DFT results

Crystal, Space group, Method, Result, measured
Ra2OsH6, Fm-3m, r²SCAN with spin–orbit coupling, split-off energy Δ_so 0.25 eV; spin splitting of the valence band 0.00 meV; k-linear spin-splitting coefficient of the valence band 0.00 eV Å; conduction-electron spin splitting 0.00 meV; conduction-band spin-splitting coefficient α 0.00 eV Å, -
K2CuMgCl5, Cmc21, r²SCAN+rVV10, EFG tensor eigenvalue V_zz for Cu 8.37 ×10²¹ V/m²; EFG asymmetry (Cu) 0.25; Cu quadrupolar coupling constant C_Q (absolute value) 44.5 MHz; max. NQR freq. (Cu) 22.5 MHz; EFG tensor eigenvalue V_zz for Mg -0.83 ×10²¹ V/m²; EFG asymmetry (Mg) 0.75, -
Hf4ZrRh5, P4/mmm, r²SCAN, bare conduction-electron plasma energy E_p 5.27 eV; smallest eigenvalue of the unscreened plasma frequency tensor 3.05 eV; energy of the lowest plasmon mode 12.20 eV; Q_LSP (−ε′/ε″) at 633 nm 0.49; total solar absorptance of an opaque surface 39 %; luminous transmittance of a 10 nm thick film 47 %, -
Rb3Er3PaS8, R-3m, r²SCAN+rVV10 shifted to the HSE06 gap, refractive index n (λ → ∞) 2.09; ε_inf 4.35; real part of the complex refractive index at 589 nm 2.22; static electronic birefringence 0.121; optical anisotropy Δn (589 nm) 0.225; photon energy at which the direct absorption coefficient reaches 1 μm⁻¹ 2.09 eV, -
LaAg, Pnma, r²SCAN, 5d-projected electron count per La site in the occupied bands 2.3; E_F-referenced center of mass of the occupied La 5d partial DOS -1.56 eV; 4f-projected electron count per La site in the occupied bands 0.1; E_F-referenced center of mass of the occupied La 4f partial DOS -1.70 eV; 4d-projected electron count per Ag site in the occupied bands 9.7; E_F-referenced center of mass of the occupied Ag 4d partial DOS -5.29 eV, -
BaNbTeO6, P-31c, r²SCAN, real dielectric function ε_1(633 nm) 3.4; Im(ε) at 633 nm 4.5, -
TiNb2Bi, Cmcm, r²SCAN, E_f -0.12 eV atom⁻¹, -
MgIn2Sn3, Cmmm, r²SCAN, In 5s PDOS at E_F (states/eV/In atom) 0.098; In 5p PDOS at E_F (states/eV/In atom) 0.30; Sn 5s PDOS at E_F (states/eV/Sn atom) 0.066; Sn 5p PDOS at E_F (states/eV/Sn atom) 0.48, -
CaBiCr2O8, F222, r²SCAN+U, magnetic moment per atom 0.08 μB/atom, -
Nb3WSe2S6, Imm2, r²SCAN+rVV10, density of states at the Fermi energy 0.30 per eV per atom, -
CsRbSiTeS2, C2/m, r²SCAN+rVV10, electron mass 19° off the [101] direction 0.83 m₀; electron effective mass along b 1.1 m₀; electron mass 3° off the [10−1] direction 2.2 m₀, -
FeO(SO4), C2/c, HSE06, magnitude of the largest Fe magnetic moment within atomic spheres 3.30 Bohr magnetons; magnitude of the largest O magnetic moment within atomic spheres 0.24 Bohr magnetons, -
Zr3Co2Ge3, Cmcm, r²SCAN, E_f -0.70 eV atom⁻¹, -
Sc3NiCu2Zn3, P-62m, r²SCAN, E_f -0.36 eV atom⁻¹, -
KTaSiS5, P-1, r²SCAN, C45 1.3 GPa; C46 -0.2 GPa; C56 -2.0 GPa, -
Rb3Nd2HoTe6, C2/m, r²SCAN+rVV10, volume per atom 38.0 Å^3/atom, -
Cs3Sm2TbTe6, C2/m, r²SCAN+rVV10, electron effective mass along b 0.41 m₀; electron effective mass m_e* along the a direction 0.41 m₀; electron effective mass perpendicular to the ab plane 0.62 m₀, -
KTl2TaCl8, P-1, r²SCAN+rVV10, E_f -1.59 eV atom⁻¹, -
YRh2Zn, Fm-3m, r²SCAN, bare conduction-electron plasma energy E_p 5.16 eV; energy of the lowest plasmon mode 13.43 eV; total solar absorptance of an opaque surface 41 %; luminous transmittance of a 10 nm thick film 26 %; interband ε_2 averaged over 800–2500 nm 32, -
NiScF5, C2/c, r²SCAN+U, magnetic moment per atom 0.00 μB/atom, -
Cu2(NO3)4·5H2O, C2/c, r²SCAN+rVV10, E_f -0.74 eV atom⁻¹, -
Sc5Ga2Sb, I4/mcm, r²SCAN, nearest-neighbour Ga–Ga distance 2.74 Å; minimum Sc–Ga interatomic distance 2.83 Å; minimum Sc–Sb interatomic distance 3.06 Å, -
Pd8In2Sb, C2/m, r²SCAN, real dielectric function ε_1(633 nm) -6.2; Im(ε) at 633 nm 14, -
Zr6AgIn5, Cmmm, r²SCAN, 4d-projected electron count per Zr site in the occupied bands 3.1; E_F-referenced center of mass of the occupied Zr 4d partial DOS -1.53 eV; 4d-projected electron count per Ag site in the occupied bands 9.7; E_F-referenced center of mass of the occupied Ag 4d partial DOS -5.06 eV; 5s-projected electron count per In site in the occupied bands 1.1; E_F-referenced center of mass of the occupied In 5s partial DOS -6.12 eV, -
Li5Ni4AlO10, P1, r²SCAN+U, m_e* 3.80 m₀, -
V5Fe4Co, P4/mmm, r²SCAN, magnetization 0.061 T; spin polarization ratio at the Fermi level 4 %, -
Sr2Cu3ZnSn4, P-4m2, r²SCAN, DOS at E_F with SOC 0.37 per eV per atom, -
YBiO3, R-3, HSE06, "computed smallest direct band-gap energy E_g,dir 3.88 eV; computed E_g (with SOC) 3.64 eV; computed smallest direct gap including spin–orbit coupling (SOC) 3.65 eV", "YBiO3 (defective fluorite-type cubic, Fm-3m): smallest direct gap = 3.6 eV (film, spectroscopic ellipsometry and optical transmission)"
La3PdGa3Ge2, P-62m, r²SCAN, 4p-projected electron count per Ge site in the occupied bands 2.7; E_F-referenced center of mass of the occupied Ge 4p partial DOS -2.24 eV, -
AgAu2Zn3, Cmmm, r²SCAN, density of states at the Fermi energy 0.22 per eV per atom, -
Nb4CoP, P4/mcc, r²SCAN, average Bader charge of Nb 0.66 e; average Bader charge of Co -1.27 e; average Bader charge of P -1.38 e, -
La5Co2Ag, I4/mcm, r²SCAN, La 5d PDOS at E_F (states/eV/La atom) 0.68; La 4f PDOS at E_F (states/eV/La atom) 0.075; Co 3d PDOS at E_F (states/eV/Co atom) 0.39; Ag 4d PDOS at E_F (states/eV/Ag atom) 0.021, -